Calculated properties

DFT (r2SCAN) gives InAlPAs (space group R3m) (at 3 GPa) a calculated smallest direct gap of 1.976 eV.
hybrid DFT (HSE06) predicts that BaMg2S3 (space group P-3m1) has a calculated smallest direct gap of 3.069 eV.
LAK gives Na2InGaH4 (space group Amm2) (+2.4% uniaxial strain along [001]) a calculated smallest direct gap of 1.113 eV.
DFT (r2SCAN) gives CuCNS (space group P63mc) (-0.5% biaxial strain in the (10-10) plane) a calculated smallest direct gap of 2.643 eV. When CuCNS (rhombohedral beta-CuCNS, R3m) is measured, the smallest direct gap is 3.84 eV (film, UV-vis absorption).